compound & symmetry & case & functional & remark & result & lab value \\
\hline
Dy2Se3 & Pnma & - & HSE06+D3 & - & enthalpy of formation -2.23 eV/atom & Dy2Se3 (phase not stated): formation enthalpy = -964 kJ/mol (direct synthesis calorimetry) \\
strontium hafnium oxide SrHfO3 & Pnma, #62 & spin-unpolarized & r2SCAN+rVV10 & - & enthalpy of formation -3.74 eV/atom & SrHfO3 (Pnma): formation enthalpy = -426.26 kcal/mol (298 K) \\
Cu27Se20 & R3m & - & r2SCAN+rVV10 & - & theoretical density 6.41 g/cm^3; decomposition energy ΔEd (compound minus competing phases) 54 meV atom⁻¹; cohesion energy 3.65 eV/atom; D(EF) 0.58 per eV per atom & - \\
2H-LiNbSe2 & P63/mmc & - & HSE06 & - & cell volume per atom 17.9 Å3/atom & - \\
Na32Mn7GaO32 & P1 & - & r2SCAN+U & - & enthalpy of formation -1.74 eV/atom & - \\
Y2AuS & Cmcm & - & r2SCAN & - & cell volume per atom 22.8 Å3/atom & - \\
zirconium titanium carbide Zr2TiC2 & C2/m, #12 & - & the RPA on formation and cohesion (on r2SCAN's orbitals) & from hcp Zr and hcp Ti & RPA formation energy -0.81 eV/atom & - \\
half-Heusler MnCoSb & - & (210) face & r2SCAN & - & workfunction 4.42 eV & - \\
Mg2GaSbN4 & Pmn2_1, #31 & Ni_i center & the study of a defect (r2SCAN, against HSE06's band edges) & - & defect formation energy for a midgap Fermi level, minimized over the allowed atomic chemical potentials 3.27 eV; formation energy of the interstitial with the Fermi level at midgap, referenced to the pure element 2.69 eV & - \\
DyCu3S3 & R-3 & temperature: 300, doping: 20 & r2SCAN's bands with HSE06's correction to the gap (without spin-orbit coupling) & 4f levels left out & calculated signed gap of the bands employed (below zero for overlapping bands) 2.19 eV & - \\
β-InSe & - & - & r2SCAN & - & enthalpy of formation -0.68 eV/atom & InSe (phase not stated): formation enthalpy = -28.2 kcal/mol (298 K, combustion calorimetry) \\
intermetallic Y12Co5Ga & Immm, #71 & - & r2SCAN & - & K0 56 GPa & - \\
MgZn2-type ZrRu2 & - & - & r2SCAN & - & shear modulus 67 GPa; Young modulus 185 GPa & - \\
Ce2(CN2)N2 & P-3m1, #164 & - & r2SCAN & - & calculated Eg^dir 1.27 eV & - \\
intermetallic Pr3Pt8Pb & R3m, #160 & (0001) face & RPA, on RPBE's structures & - & CO adsorption energy E_ads calculated within the random-phase approximation (RPA) -1.48 eV & - \\
TlAlSiO4 & P2_1/c, #14 & - & DD-RSH-CAM with spin-orbit coupling & - & calculated DD-RSH-CAM minimum direct gap minus fundamental gap 0.04 eV & - \\
zirconium tungsten boride Zr9W4B & P6_3/mmc, #194 & - & r2SCAN & - & theoretical density 9.33 g/cm^3; decomposition energy ΔEd (compound minus competing phases) 58 meV atom⁻¹; cohesion energy 6.49 eV/atom; D(EF) 0.71 per eV per atom & - \\
Cu24Sn3RuW4S32 & I-42m, #121 & - & r2SCAN & - & theoretical density 5.24 g/cm^3; decomposition energy ΔEd (compound minus competing phases) 62 meV atom⁻¹; cohesion energy 4.11 eV/atom & - \\
SnNb2O6 & C2/c & - & the study of doping limits (r2SCAN, against HSE06's band edges) & - & n-type doping limit below the CBM 0.35 eV & - \\
titanium tin oxide Ti4SnO10 & Cmmm, #65 & - & HSE06 & - & calculated E_gap 3.48 eV & - \\
kotoite-type Mg3(BO3)2 & - & V_B (q = 0) center & r2SCAN & - & change in total cell magnetization due to one vacancy 1 μ_B & - \\
AgMg2InSe4 & Pmn21 & - & an optimally tuned hybrid (PBE-based) & - & tuned fraction of short-range exact exchange 35.3 %; quadratic spread of the Wannier function used to tune the functional 2.48 Å² & - \\
L21 Ni2MnGa & - & - & r2SCAN+rVV10 & - & theoretical density 8.47 g/cm^3; decomposition energy ΔEd (compound minus competing phases) 11 meV atom⁻¹; cohesion energy 4.47 eV/atom; D(EF) 0.80 per eV per atom & density = 8.13 g/cm³ (L21, 293 K, X-ray density from cell 5.827 A, X-ray diffraction) \\
Zn12SnGe5O24 & P1 & - & r2SCANh & - & calculated E_gap 3.48 eV & - \\
intermetallic ZrMn6GaSn5 & P-6m2, #187 & - & r2SCAN & - & K0 70 GPa & - \\
NaCl-type MgTe & - & - & r2SCAN+rVV10 & - & cell volume per atom 26.0 Å3/atom & MgTe (P63mc): volume = 33.00 Å³/atom (diffraction) \\
Ta3Si4 & I4/mmm & - & r2SCAN & - & theoretical density 10.27 g/cm^3; decomposition energy ΔEd (compound minus competing phases) 193 meV atom⁻¹; cohesion energy 6.41 eV/atom; D(EF) 0.38 per eV per atom & - \\
pyrochlore Cd2Nb2O7 & - & - & HSE06 & - & calculated Eg^dir 4.09 eV; calculated band gap with SOC 3.59 eV; theoretical density 6.22 g/cm^3; decomposition energy ΔEd (compound minus competing phases) 13 meV atom⁻¹ & density = 6.28 g/cm³ (cubic, 298 K) \\
SiAs2Te4 & R-3m, #166 & (0001) face & r2SCAN+rVV10 & - & E_surf 0.17 J/m2 & - \\
BiAl(BO3)2 & R-3, #148 & - & r2SCAN+rVV10 & - & STH binding energy 0.45 eV; position of the hole polaron level relative to the valence band edge 1.31 eV & - \\
ordered MgSe0.2S0.8 & I4/mmm, #139 & - & G0W0 from r2SCAN (with r2SCAN's spin-orbit coupling added) & - & calculated G0W0+SOC direct band gap 4.54 eV; calculated difference between the direct and fundamental band gaps (G0W0+SOC) 0.15 eV & - \\
yttrium ruthenium silicide YRuSi & P4/nmm, #129 & - & r2SCAN & - & calculated E_gap 0.00 eV & - \\